First-principles data

In the lab, SrAl2O4 (P21) shows a band gap of 6.5 eV. HSE06 hybrid DFT predicts that strontium aluminate (SrAl2O4) (space group P2_1, #4) has a theoretical band-gap energy of 5.92 eV.

r²SCAN+rVV10 gives Cd3Na2Cl8 (space group R-3m, #166) a ΔEf of -1.64 eV per atom.

r²SCAN+rVV10 gives SnAg2BaS4 (space group I222, #23) a total magnetic moment per atom of 0.00 μB/atom.

r2SCAN meta-GGA predicts that TiPt2Si (space group Pnma, #62) has a theoretical band-gap energy of 0.00 eV.

HSE06 hybrid DFT predicts that BiAlB2O6 (space group C2, #5) has a theoretical smallest direct band-gap energy Eg,dir of 5.92 eV, a theoretical fundamental gap including spin–orbit effects of 5.22 eV, a theoretical density of 4.07 g/cm^3 and a ΔE vs. competing phases of 8 meV/atom.

r2SCAN meta-GGA predicts that Ca5Ni9As7 (space group P-6) has a theoretical band-gap energy of 0.00 eV.

r2SCAN meta-GGA gives a neutral O-site vacancy (VO) in thortveitite (scandium disilicate) a vacancy-induced Δμ_tot of 0.00 μB.

G0W0 from r²SCAN predicts that Ba3SbBO3 (space group P6_3/mmc, #194) has a bandgap calculated with G0W0 of 2.98 eV.

r²SCAN+U+rVV10 predicts that the VMg3LiO5 (010) surface (space group Cm, #8) (on: anion) has an energy of adsorption Ead of H bound to an anion of 0.89 eV.

r²SCAN+rVV10 predicts that Bi3SbS6 (space group P21/m) has a mean atomic volume of 25.9 Å³/atom.

an estimate of Eu²⁺'s light (r²SCAN+U ΔSCF and a learned potential's force constants, scaled to measurement) gives AlCa3N3 (space group P2_1/c, #14) a predicted 5d → 4f emission energy Eem of Eu²⁺ of 1.30 eV.

r2SCAN meta-GGA predicts that the RhNb (001) surface (space group P2/m, #10) has a WF of 4.51 eV.